First-principles data

compound, space group, system, experiment, theory, volume [A^3/atom]
sodium cyanate (NaOCN), R3m, -, volume 13.93 Å³/atom (diffraction), DFT-r2SCAN, 13.9
PbNiBr6, P42/m, -, -, r2SCAN+rVV10, 28.5
U2Ru3Pt3, Pmmm, -, -, DFT-r2SCAN, 16.5
TlZn3GaO6, R3m, -, -, r2SCAN+rVV10, 12.0
YCu2Ga2, I4/mmm, -, -, DFT-r2SCAN, 16.9
KVMoF6, P42/mmc, -, -, r2SCAN+U, 15.7
KInSnS4, P21/m, -, -, DFT-PBE, 27.7
disodium tellurate (Na2TeO4), Pbcn, -, volume 13.22 Å³/atom (diffraction), DFT-r2SCAN, 13.0
Pb2SbF7, Cmcm, -, -, DFT-PBE, 17.2
Fe2O3·H2O, P2/c, -, FeHO2 (Cmc21): volume 9.31 Å³/atom (diffraction), r2SCAN+U+rVV10, 8.9
potassium hexafluorotantalate (KTaF6), P42/mcm, -, -, DFT-r2SCAN, 16.8
LaCo5Si3, Cmcm, -, -, DFT-r2SCAN, 13.9
SrThF6, Cmmm, -, -, DFT-r2SCAN, 13.6
LiCaBi, P63/mmc, -, -, DFT-r2SCAN, 26.1
FeBe3, P-4m2, -, -, DFT-r2SCAN, 8.6
Rb3Lu2Br9, P-3m1, -, -, DFT-PBE, 37.3
lithium tetrahydroborate (LiBH4), P31c, -, -, DFT-r2SCAN, 8.2
Sr2GeO3Se, Cmc21, -, -, r2SCAN+rVV10, 19.0
matlockite lead fluorochloride, -, -, volume 20.40 Å³/atom (diffraction), HSE06+D3, 19.9
Na2Pd2In3, P-3m1, no spin, -, r2SCAN+rVV10, 24.1
CaGaSi, P-6m2, -, -, DFT-r2SCAN, 21.4
CsTaCl6, P312, -, -, DFT-r2SCAN, 37.8
Li2USe2, I4/mmm, -, -, DFT-PBE, 18.9
TaReCo, Imma, -, -, DFT-PBE, 14.7
BiIrBr, P-3m1, -, -, r2SCAN+D4, 26.6
BeSO4, Pc, -, BeSO4 (I-4): volume 11.59 Å³/atom (diffraction), DFT-PBE, 12.2
Tl2LaBr5, Pnma, -, -, rev-vdW-DF2, 32.5
NpPd3, Pm-3m, -, volume 16.84 Å³/atom (diffraction), DFT-PBE, 17.9
Hf2MnIrH2, P21/m, no spin, -, DFT-r2SCAN, 12.2
SrIr2Be2, I4/mmm, -, -, DFT-PBE, 17.8
ScNbNi2Si2, Pmc21, no spin, -, DFT-PBE, 14.2
K3PtH5, P4/mbm, -, -, DFT-r2SCAN, 17.2